First-principles data

## cadmium bromide (CdBr2), 2D sheet, using the CdCl2 cell parameters
HSE results
calculated direct band gap: 4.630 eV

## trigonal ordered Ge0.625Si0.375 [P3m1], [11-20] axis strained uniaxially by -0.8%
PBEsol0 results
calculated direct band gap: 1.612 eV

## Bi2Te2Se, 2D sheet, biaxial strain ε_∥ = +2.4%
r2SCAN+D3(BJ) results
calculated direct band gap: 1.334 eV

## Sc3AlN4 [Pm]
r2SCAN+D3(BJ) results
calculated direct band gap: 2.002 eV

## monoclinic Ga3PAs2 [Cm], [010] axis strained uniaxially by +2%
HSE06@PBE results
calculated direct band gap: 1.181 eV

## tetragonal Hf4Zr2SiGeO16 [P-4m2]
HSE06@PBE results
calculated direct band gap: 5.693 eV

## germanium monosulfide (GeS), 2D sheet, using the GeSe cell parameters
HSE results
calculated direct band gap: 2.426 eV

## orthorhombic ordered Mg0.25Zn0.75O [Amm2]
vdW-DF-cx results
calculated direct band gap: 1.287 eV
measured: Mg0.25Zn0.75O (alloy, P63mc): band gap = 3.83 eV (film, optical absorption)

## rhombohedral LaScB2Te6 [R-3]
AM05 results
calculated direct band gap: 1.101 eV

## monoclinic ordered Zr0.25Ti0.75O2 [P2]
GFN1-xTB (tight binding) results
calculated direct band gap: 1.887 eV

## hexagonal aluminum nitride (AlN) [P63/mmc], [11-20] axis strained uniaxially by -0.75%
GW (G0W0@PBE) results
calculated direct band gap: 6.769 eV
measured: AlN (F-43m): smallest direct gap = 5.93 eV (film, spectroscopic ellipsometry)

## rhombohedral In3ScO6 [R3]
GGA-PBE results
calculated direct band gap: 2.100 eV

## LiI [Fm-3m], -3% biaxial strain in the (001) plane
GGA-PBEsol results
calculated direct band gap: 4.461 eV
measured: unstrained LiI (Fm-3m): band gap = 5.9 eV

## rhombohedral BaB2ZrO6 [R-3], +1% biaxial strain parallel to (0001)
GGA-PBEsol results
calculated direct band gap: 4.125 eV

## Ge4SSeTe2, 2D sheet, biaxial strain ε_∥ = +2%
HSE06@PBE results
calculated direct band gap: 1.031 eV

## trigonal ordered MoS1.25Se0.75 [P3m1]
r²SCAN results
calculated direct band gap: 0.906 eV

## LiBS2 [R3m]
GW (G0W0@PBE) results
calculated direct band gap: 2.315 eV

## monoclinic SnPtS4 [P2/m], +2% biaxial strain parallel to (001)
HSE06@PBE results
calculated direct band gap: 1.772 eV

## rhombohedral LaPb2TaO6 [R-3], under +3.6% shear between [11-20] and [0001]
r²SCAN results
calculated direct band gap: 3.101 eV

## lanthanum zirconate pyrochlore, [111] axis strained uniaxially by +1%
LDA results
calculated direct band gap: 3.829 eV

## tetragonal potassium tetrafluorobromate (KBrF4) [I4/mcm]
GGA-PBEsol results
calculated direct band gap: 3.227 eV

## monoclinic InGa5N6 [Cm], [001] axis strained uniaxially by +1%
HSE06@PBE results
calculated direct band gap: 2.309 eV

## rhombohedral LiYTe2 [R3m]
r²SCAN results
calculated direct band gap: 2.349 eV

## tetragonal ordered Sn0.25Si0.75 [P-4m2], [110] axis strained uniaxially by +0.75%
HSE06@PBE results
calculated direct band gap: 0.996 eV